{"formula": "ordered CoTa0.5Nb0.5O4", "sg": "C2/m", "xc": "PBE+U", "largest local spin magnetic moment μ_spin [Bohr magnetons]": 0.000}
{"formula": "ScGa2AlO6", "sg": "R3", "xc": "SevenNet-l3i5 (machine-learned potential)", "wavenumber of the lowest-lying optical phonon at the Brillouin zone centre (negative if imaginary) [1/cm]": 170.4}
{"formula": "PbRuBa2O6", "sg": "P4/mmm", "xc": "vdW-DF-C09", "ΔH_f [eV/atom]": -2.0}
{"formula": "InNiAg2Au", "sg": "R3m", "xc": "DFT (PBEsol)", "electronic DOS in a window of about ±0.2 eV centered on the Fermi energy [states/eV per atom]": 0.433}
{"formula": "WVO5", "sg": "I4mm", "case": "lattice fixed to that of HfWO5", "xc": "DFT (PBE)", "electronic DOS in a window of about ±0.2 eV centered on the Fermi energy [states/eV per atom]": 0.346, "spin polarization near E_F [%]": 90.11, "largest local spin magnetic moment μ_spin [Bohr magnetons]": 0.942}
{"formula": "ordered Sc0.6In0.4N", "sg": "R-3m", "case": "+1.5% (0001) biaxial strain", "xc": "DFT (PBEsol)", "out-of-plane strain normal to (0001) [%]": -0.823}
{"formula": "InBPSb", "sg": "Pmm2", "xc": "PET-MAD-S 1.6 (machine-learned potential)", "remark": "without LO-TO splitting", "ω_max(Γ) [1/cm]": 751}
{"formula": "TiNi4GeO8", "sg": "F-43m", "case": "+1.5% (111) biaxial strain", "xc": "DFT (PBEsol)", "magnetic moment [μ_B/atom]": 0.6}
{"formula": "Pb3Si5", "sg": "P3m1", "case": "[11-20], [1-100] shear strain component = +3%", "xc": "DFT-LDA", "electronic DOS in a window of about ±0.2 eV centered on the Fermi energy [states/eV per atom]": 0.266, "E_strained − E_unstrained [meV per atom]": 1.664, "shear component of the stress tensor [GPa]": 0.818}
{"formula": "GePb5C5Sn", "sg": "Cm", "case": "+2% (001) biaxial strain", "xc": "PBE+D3", "E_strained − E_unstrained [meV per atom]": 8.755, "average in-plane normal stress (+ tensile, − compressive) [GPa]": 3.157}
{"formula": "rutile TiO2", "case": "+2% uniaxial strain parallel to [100]", "xc": "GW (G0W0 from PBEsol)", "calculated E_g^dir [eV]": 3.407, "expt.": "unstrained TiO2 (rutile, P42/mnm): smallest direct gap 3.2 eV"}
{"formula": "NiAgSn2Al2", "sg": "P-6m2", "case": "on the lattice of SbAgSn2Al2", "xc": "DFT (PBEsol)", "remark": "doubtful", "electronic DOS in a window of about ±0.2 eV centered on the Fermi energy [states/eV per atom]": 0.557}
{"formula": "In3P2As", "sg": "Cm", "xc": "r2SCAN meta-GGA", "electron band mass [m0]": 0.06}
{"formula": "Sn3C5", "sg": "P-43m", "xc": "DFT (PBEsol)", "wavenumber of the lowest-lying optical phonon at the Brillouin zone centre (negative if imaginary) [1/cm]": 145.7}
{"formula": "Mg2AsCl", "sg": "R3m", "xc": "DFT-LDA", "cell volume per atom [Å^3/atom]": 25}
{"formula": "Ni12PtFeMn2", "sg": "Pmmm", "xc": "DFT-LDA", "electronic DOS in a window of about ±0.4 eV centered on the Fermi energy [states/eV per atom]": 1.197, "spin polarization near E_F [%]": -19.85, "largest local spin magnetic moment μ_spin [Bohr magnetons]": 2.980}
{"formula": "ordered Hf0.5Zr0.5O2", "sg": "R-3m", "xc": "DFT (PBEsol)", "a-axis length [angstrom]": 3.571, "length of lattice vector c [angstrom]": 17.50, "volumetric mass density [g/cc]": 8.604, "avg. NN distance r_NN [angstrom]": 2.185}
{"formula": "Hg2SeTe", "sg": "P3m1", "xc": "DFT-LDA", "volumetric mass density [g/cc]": 8.241, "avg. NN distance r_NN [angstrom]": 2.671, "a-axis length [angstrom]": 4.420, "length of lattice vector c [angstrom]": 7.239, "average of the 4 shortest interatomic distances from the Hg site [angstrom]": 2.711}
{"formula": "Al2BiLaO6", "sg": "I-42m", "xc": "HSE06@PBE", "calculated E_g^dir [eV]": 4.074}
{"formula": "ordered Ba0.5Sr0.5TiO3", "sg": "P4/mmm", "case": "-1.2% (100) biaxial strain", "xc": "DFT (PBEsol)", "wavenumber of the lowest-lying optical phonon at the Brillouin zone centre (negative if imaginary) [1/cm]": -165.3, "⟨ε_∞⟩": 6.536, "zero-frequency electronic refractive index (directional average)": 2.557, "expt.": "Ba0.5Sr0.5TiO3 (alloy, Pm-3m): electronic permittivity 5.37 (298 K, square of refractive index, film deposited at 0% OMR, refractive index squared), refractive index 2.45 (film, at 470 nm, 298 K)"}
{"formula": "VBiSe4", "sg": "P-6m2", "case": "+0.5% (0001) biaxial strain", "xc": "AM05", "magnetic moment [μ_B/atom]": 0.1}
{"formula": "bixbyite In2O3", "sg": "Ia-3", "xc": "SevenNet-0 (machine-learned potential)", "cell volume per atom [Å^3/atom]": 14, "expt.": "volume 12.94 Å³/atom (diffraction)"}
{"formula": "GeF2", "sg": "Pnma", "case": "+3% uniaxial strain parallel to [010]", "xc": "DFT-LDA", "remark": "doubtful", "direction-averaged hole mass m_h (harmonic mean) [m0]": 5.453}
{"formula": "BiSbSe4", "sg": "P-6m2", "xc": "DFT (PBEsol)", "cell volume per atom [Å^3/atom]": 26}